DFT results

crystal, space group, case, observed, functional, remark, result
tetragonal AlPt6Ta, "P4/mmm, tetragonal", -, -, MS-PBEl, -, density of states within about 0.4 eV of the Fermi energy 0.306 states/eV per atom
NiAs-type AlAs, P63/mmc, "Hf substituting for Al, 1 in 18", -, OFR2, doubtful: it includes the strain energy of another functional's geometry, substitution energy E_sub -1.4 eV
L12 trinickel aluminide, -, -, net moment 0.0563 μB/atom (at a low temperature), optB88-vdW, -, magnetization M 0.2 μB/atom
hexagonal Zr2N2Te, "P6_3/mmc, hexagonal", "point defect Cl_Te, 1 in every 6 substituted", -, PET-MAD-S 1.6 (machine-learned potential), -, substitution energy E_sub -1.7 eV
(110)-oriented tetragonal AlPd2Y3 surface, "P4/mmm, tetragonal", 9.8-Å-thick slab, -, MS-B86bl, -, density of states within about 0.2 eV of the Fermi energy 0.588 states/eV per atom
rhombohedral GaRu4Zr3, "R-3m, rhombohedral", "neutral point defect Vac_Zr (14-fold site), 32-atom supercell, referenced to the pure elements", -, PBEsol, -, energy of formation 4.9 eV
rhombohedral TaBiBa2O6, "R-3, rhombohedral", "point defect Mg_Bi, 1 in every 4 substituted", -, r²SCAN, doubtful, total magnetic moment per cell 0.407 μ_B; largest single-site spin moment (m_max) 0.021 μ_B
InP, P42/mnm, "(001) surface, 18.7 Å film", "InP (F-43m): surface energy 0.86 J/m² ((110) face, fracture surface energy)", HSE06, -, surface energy per unit area 0.7 J m⁻²
(110)-oriented monoclinic Ni3Te2Se4 surface, "C2/m, monoclinic", 14.4-Å-thick slab, -, HSE06, -, electron work function 5.4 eV
TaW4Mo3, Pmmm, -, -, HSE06, -, density of states within about 0.4 eV of the Fermi energy 0.336 states/eV per atom
(110)-oriented tetragonal Ni3PtFe3Mn surface, "P4mm, tetragonal", 9.2-Å-thick slab, -, r²SCAN, -, computed bandgap 0.0 eV
(11-20)-oriented trigonal Pd2ZrO6 surface, "P-31m, trigonal", 5.1-Å-thick slab, -, HSE06, -, computed bandgap 2.1 eV
monoclinic BiAg4Ca4Sb3, "Pm, monoclinic", -, -, r²SCAN, -, volume 25 A^3/atom
(11-20)-oriented rhombohedral Ga4InP5 surface, "R3m, rhombohedral", 3.9-Å-thick slab, -, PBEsol, -, average distance from each atom to its closest neighbor 2.309 Å; film thickness (nucleus to nucleus) 2.750 Å; closest atom–atom distance 2.283 Å
NiC4N6, P42/mnm, "Sb substituting for Ni, 1 in 4", -, PBEsol+DMFT, -, largest paramagnetic-state d-shell local moment at long times 1.823 μ_B; largest instantaneous d-shell magnetic moment 1.891 μ_B
monoclinic ZnCd4STe4, "Cm, monoclinic", "point defect Bi_Te (site 2 of 4), 1 in every 12 substituted", -, LDA, doubtful: it includes the strain energy of another functional's geometry, substitution energy E_sub 1.8 eV
(11-20)-oriented hexagonal YCaS2 surface, "P6_3/mmc, hexagonal", 7.7-Å-thick slab, -, LDA, -, electron work function 2.9 eV
(100)-oriented monoclinic Au3Pd8 surface, "C2/m, monoclinic", 8.5-Å-thick slab, -, MACE-MPA-0 (machine-learned potential), -, surface energy per unit area 1.5 J m⁻²
orthorhombic PtSrH4, "Immm, orthorhombic", "neutral point defect Cu_i, 36-atom supercell, referenced to the pure elements", -, PET-OMat-S (machine-learned potential), -, energy of formation 0.9 eV
IrFe3, -, "(100)-oriented slab, thickness ≈ 8 Å, indexed as {0001} in the underlying hexagonal cell, Co substituted for the outermost Fe", -, r²SCAN, doubtful, electron work function 5.1 eV
(100)-oriented orthorhombic Ga2Hf surface, "Cmmm, orthorhombic", 3.9-Å-thick slab, -, r²SCAN, -, electron work function 4.2 eV
(100)-oriented tetragonal GaNi2V surface, "I4/mmm, tetragonal", 3.9-Å-thick slab, -, LDA, doubtful: it includes the strain energy of another functional's geometry, surface energy per unit area 2.2 J m⁻²
Rb3HCl2, -, "(11-20)-oriented slab, ~9 Å thick ({110} of the parent cubic lattice), outermost Rb replaced by Cs", -, r²SCAN, -, ionization energy 3.9 eV
GaBP2, P3m1, "neutral B-on-Ga antisite (site 1 of 2), 32-atom cell", -, GW (G₀W₀@HSE06), -, computed width of the largest electronic gap close to E_F 1.304 eV; computed ε(lowest unoccupied) − ε(highest occupied) 1.304 eV
hexagonal Sn3Hf5, "P6_3/mcm, hexagonal", "neutral point defect Sn_i, 32-site supercell", -, LDA, -, density of states within about 0.4 eV of the Fermi energy 0.548 states/eV per atom
orthorhombic Ni8Pd6PtFe, "Cmmm, orthorhombic", -, -, EAM (force field), -, polycrystalline shear modulus in the Voigt-Reuss-Hill approximation 50.89 GPa; aggregate Young's modulus Y (VRH) 137.9 GPa; largest normal-mode wavenumber at the simulation cell's Brillouin-zone center 265.4 cm-1; ΔH_mix relative to PtPd3Ni4 (I4/mmm) and FePd3Ni4 (I4/mmm) 0.290 meV per atom; ν (Hill average) 0.355; polycrystalline longitudinal sound velocity 4.527 km/s
(110)-oriented tetragonal Cd2SSe surface, "I4_1/amd, tetragonal", 3.9-Å-thick slab, -, LDA, -, CBM depth below vacuum 4.5 eV
cubic PtYbSb, "F-43m, cubic", -, -, PBEsol, -, density of states within about 0.2 eV of the Fermi energy 5.808 states/eV per atom; mean Fermi velocity ⟨v_F⟩ 0.532 10⁵ m/s
tetragonal Hf2Si (dihafnium silicide), "I4/mcm, tetragonal", "point defect In_Si, 1 in every 8 substituted", -, r²SCAN, -, density of states within about 0.4 eV of the Fermi energy 0.468 states/eV per atom
Zr4GaGeC2, P-6m2, -, -, HSE06, -, density of states within about 0.4 eV of the Fermi energy 0.273 states/eV per atom
MgIn2Ga9, P4/mmm, "Pb substituting for In, 1 in 8", -, HSE06, doubtful: it includes the strain energy of another functional's geometry, substitution energy E_sub 0.2 eV
tetragonal VMg6CaO8, "P4/mmm, tetragonal", "neutral point defect Va_O (next to 1 Ca and 5 Mg), 32-site supercell", -, r2SCAN-L, -, total magnetic moment per cell 6 μ_B; largest single-site spin moment (m_max) 2.560 μ_B